| Compound | Symmetry | System | Theory | Remark | Calculated band gap E_g [eV] | observed |
|---|---|---|---|---|---|---|
| Mo3ReS8 | Pmm2, orthorhombic | -2% (010) biaxial strain | optB88-vdW | - | 0.00 | - |
| GeSiO4 | C2, monoclinic | - | PBE | - | 4.15 | - |
| FeCo3PdNi3 | P-4m2, tetragonal | -2.4% strain applied along the [001] axis | LDA | - | 0.00 | - |
| rock salt tin(II) telluride | Fm-3m, cubic | - | HSE06 | - | 0.25 | band gap 0.18 eV (NaCl type, at L) |
| Ga2InN3 | P-3m1, trigonal | - | HSEsol | - | 1.28 | - |
| HfSn3O8 | Pm, monoclinic | - | PBEsol | - | 2.18 | - |
| yttria | Ia-3, cubic | same cell size and shape as In2O3 | HSE06@PBE | - | 6.25 | unstrained Y2O3 (cubic, Ia-3): band gap 5.6 eV |
| indium monosulfide | - | two-dimensional (2D) nanosheet | WC | - | 1.90 | - |
| GaAl3As4 | Pm | +2.25% shear strain between [001] and [100] | PBE | - | 1.02 | unstrained Ga0.25Al0.75As (alloy, F-43m): band gap 2.0 eV (300 K, indirect, Schottky barrier photoresponse) |
| WAg | Cmme, orthorhombic | - | PBE | - | 0.00 | - |
| SnGe3Se4 | Pm | +2% uniaxial strain along [100], other dimensions held | HSE06@PBE | - | 1.19 | - |
| Cs2IBr | Fm-3m, cubic | +1.6% (001) biaxial strain | PBEsol | - | 3.93 | - |
| wurtzite gallium(III) phosphide | P63mc, hexagonal | +1.6% strain applied along the [11-20] axis | PBE | - | 1.11 | GaP (P63mc): band gap 2.19 eV (nanostructure, film, 10 K, photoluminescence excitation) |
| Sb2Ge2Se2S3 | P3m1, trigonal | - | HSE06 | - | 0.54 | - |
| Nb4VCr2N7 | C2/m, monoclinic | - | vdW-DF-cx | doubtful | 0.00 | - |
| MgZnSi2N4 | P21 | - | LDA | - | 3.55 | - |
| WO3 | Pm-3m | +1.6% biaxial strain in the (110) plane | GW (G0W0 from PBE) | - | 1.04 | unstrained WO3 (P21/c): band gap 2.75 eV (crystalline) |
| Tl9Sb2AsS9 | P3m1, trigonal | +3% (11-20) biaxial strain | HSE06@PBE | - | 2.22 | - |
| LaAuGe | P63mc, hexagonal | - | r2SCAN | - | 0.00 | - |
| barium diselenide | I4/mmm, tetragonal | - | PBE+D3 | - | 0.85 | - |
| Sr3Ga3Si2TaO14 | P321 | - | PBEsol | - | 4.01 | - |
| PbSi3C2Ge2 | Pm, monoclinic | +2% strain applied along the [001] axis | PBEsol | - | 0.00 | - |
| Ti5Nb | Pmmm | -1.2% biaxial strain in the (010) plane | optB88-vdW | - | 0.00 | - |
| Sn4S5Se3 | Pm, monoclinic | - | HSE06+D3(BJ)-ATM | - | 1.44 | SnS1.25Se0.75 (alloy, P-3m1): optical gap 1.71 eV (300 K, piezoreflectance) |